Within HISS, Li2AgMnCl6 [P1, #1] is found to have a computed largest energy gap near the Fermi level of 2.567 eV, a computed HOMO-LUMO energy gap ΔEHL of 1.121 eV and a largest atomic spin magnetic moment of 3.987 Bohr magnetons.

Within B1WC, Ni substituting for V in wolframite-type InVO4 [P2/c] (1 in 4) is found to have a computed largest energy gap near the Fermi level of 1.290 eV, a computed HOMO-LUMO energy gap ΔEHL of 0.000 eV, a total spin moment ms of the cell of 1 Bohr magnetons and a largest atomic spin magnetic moment of 0.354 Bohr magnetons.

Within DFT-HSE06, CsNa2As [Pmmn, #59] is found to have a computed largest energy gap near the Fermi level of 0.699 eV and a computed HOMO-LUMO energy gap ΔEHL of 0.699 eV.

Within RS-DDH, a neutral O-site vacancy (V_O) (3-fold site) in InAsO4 [Cmcm, #63] (cell size N_atoms = 36) is found to have a computed largest energy gap near the Fermi level of 3.985 eV and a computed HOMO-LUMO energy gap ΔEHL of 3.985 eV.

Ge substituting for Al in CaAl2Te4 [Cccm] (1 in 12) was studied in BEEF-vdW, where its computed largest energy gap near the Fermi level equals 0.674 eV and its computed HOMO-LUMO energy gap ΔEHL equals 0.000 eV.

Ca3C3Cl2 [Cmcm, #63] was studied in B3PW91, where its computed largest energy gap near the Fermi level equals 2.425 eV and its computed HOMO-LUMO energy gap ΔEHL equals 2.425 eV.

Within DFT-HSE06, Pb substituting for Ir (Pb_Ir) in Ir2S3 [Pbcn, #60] (sublattice concentration 1/16) is found to have a computed largest energy gap near the Fermi level of 1.096 eV and a computed HOMO-LUMO energy gap ΔEHL of 0.000 eV.

Within DFT-HSE06, Cu substituting for Pd (Cu_Pd) in K2PdS2 [Immm, #71] (sublattice concentration 1/7) is found to have a computed largest energy gap near the Fermi level of 1.666 eV, a computed HOMO-LUMO energy gap ΔEHL of 1.666 eV, a total spin moment ms of the cell of 1 Bohr magnetons and a largest atomic spin magnetic moment of 0.439 Bohr magnetons.

Neutral antisite vanadium on the Nb sublattice in NbVO5 [C2, #5] (cell size N_atoms = 28) was studied in MS0, where its computed largest energy gap near the Fermi level equals 1.750 eV and its computed HOMO-LUMO energy gap ΔEHL equals 1.750 eV.

Within optB88-vdW, neutral antisite S on the Pb sublattice (S_Pb) (site 3 of 3) in PbCdS2 [P1, #1] (cell size N_atoms = 24) is found to have a computed largest energy gap near the Fermi level of 0.844 eV and a computed HOMO-LUMO energy gap ΔEHL of 0.844 eV.

Within DD-r2SCANH, ordered Cd0.5Zn0.5In2O4 [R3m, #160] is found to have a computed largest energy gap near the Fermi level of 2.851 eV and a computed HOMO-LUMO energy gap ΔEHL of 2.851 eV.

Au substituting for Li (Au_Li) (site 2 of 2) in hexagonal LiO (with 2.78% gold) was studied in DFT-HSE06, where its computed largest energy gap near the Fermi level equals 4.192 eV and its computed HOMO-LUMO energy gap ΔEHL equals 4.192 eV. In experiments on undoped LiO (P63/mmc), the optical gap is 3.0 eV (powder, 295 K, UV/Vis diffuse reflectance).

Within DFT (LDA), Ta substituting for La in tetragonal LaVO4 [I41/amd] (1 in 6) is found to have a computed largest energy gap near the Fermi level of 2.689 eV and a computed HOMO-LUMO energy gap ΔEHL of 0.000 eV. When LaVO4 (P21/c) is measured, the optical gap is 3.4 eV (roughly, from a Tauc plot that assumes an indirect gap, at room temperature, by diffuse reflectance, on a polycrystal).

Neutral antisite Hg on the Se sublattice (Hg_Se) (site 3 of 4) in HgZn5Se6 [R3, #146] (cell size N_atoms = 24) was studied in DD-r2SCANH (remark: doubtful: the moment doesn't fit the electron count, so bands are partly filled on this k-mesh), where its computed largest energy gap near the Fermi level equals 1.241 eV, its computed HOMO-LUMO energy gap ΔEHL equals 0.000 eV, its total spin moment ms of the cell equals 1.5 Bohr magnetons and its largest atomic spin magnetic moment equals 0.195 Bohr magnetons.

Within DFT-r2SCAN, Sn substituting for Si (Sn_Si) in BeAg2SiS4 [I-4, #82] (sublattice concentration 1/5) is found to have a computed largest energy gap near the Fermi level of 2.185 eV and a computed HOMO-LUMO energy gap ΔEHL of 2.185 eV.

Rb2NiS2 [Immm, #71] was studied in MN12-SX, where its computed largest energy gap near the Fermi level equals 2.852 eV and its computed HOMO-LUMO energy gap ΔEHL equals 2.852 eV.